Computed values

Task: estimate the HSE06 result for the (11-20) surface of CdSnO3 [R3c] (11.1 Å film).
Answer: calculated E_g (direct) 2.228 eV
In experiments on bulk CdSnO3 (Pnma), the band gap is 3.0 eV (powder).